| Formula | Symmetry | Method | Remark | Result | lab value |
|---|---|---|---|---|---|
| siderite (FeCO3) | R-3c | r²SCAN0 | - | computed min. direct gap 5.02 eV | - |
| sphalerite-type copper(I) fluoride | - | BEEF-vdW | - | V/N 15.2 Å3/atom | - |
| arsenic pentoxide | P2₁2₁2₁ | BEEF-vdW, with its ensemble's spread | - | E_f -1.01 eV per atom | formation enthalpy -221.1 kcal/mol (298 K) |
| magnesite (magnesium carbonate) | R3̄c | LAK | - | E_f -2.24 eV per atom | formation enthalpy -268 kcal/mol, or -2.32 eV/atom (298 K) |
| CrGe₂LiO₆ | P2₁/c | B3LYP | - | lattice parameter a 9.586 angstrom; unit-cell parameter b 8.839 angstrom; c-axis lattice parameter 5.417 angstrom; crystallographic angle β 102.77 deg | a = 9.792, b = 8.715, c = 5.335 Å (monoclinic pyroxene, low-temperature, 2 K, neutron powder diffraction, on the paper's own axes) |
| tetragonal palladium sulfide | - | r²SCAN+D4 | - | V/N 17.5 Å3/atom | volume 17.08 Å³/atom (diffraction) |
| Cr2O3 | R-3c | revPBE | - | bulk modulus 196 GPa | bulk modulus 224 GPa (corundum) |
| rock-salt zirconium carbide | - | DFT-HSE06 | - | E_f -0.98 eV per atom | formation enthalpy -196.6 kJ/mol (B1, 298 K) |
| Fe3Al2Si3O12 | Ia-3d | r²SCAN0 | - | lattice parameter a 11.460 angstrom | a = 11.52 Å (almandine) |
| cubic antimony trioxide | - | vdW-DF3-opt2 | - | E_f -1.41 eV per atom | formation enthalpy -721 kJ/mol (β, cubic) |
| tantalum trichloride | C2/m | MS2 | - | net spin moment 0.00 μB per atom | - |
| Sr-122 | I4/mmm | revPBE+D3 | in its own antiferromagnetic order | net spin moment 0.00 μB per atom | - |
| I₅LaO₁₆V | P2₁/c | PBE+U | - | site-resolved spin magnetic moment of V 0.71 μ_B | - |
| CeRhAs | Pnma | rVV10 | - | net spin moment 0.00 μB per atom | - |
| CeOs₄P₁₂ | Im3̄ | optB88-vdW | - | site-resolved spin magnetic moment of Ce 0.00 μ_B | - |
| hexagonal close-packed lutetium | - | r²SCAN+rVV10 | - | aggregate shear modulus 37.2 GPa; orientation-averaged Young's modulus 89.2 GPa; isotropic Poisson's ratio 0.199; C11 102 GPa; C12 34.4 GPa; C13 17.4 GPa | shear modulus 27.2 GPa (hcp), Young's modulus 68.6 GPa (hcp, 300 K), Poisson's ratio 0.26 (polycrystal, 298 K), C11 86.2 GPa (295 K, measured values compiled by Hearmon), C12 32 GPa (hcp, single crystal, 300 K), C13 28 GPa (single crystal) |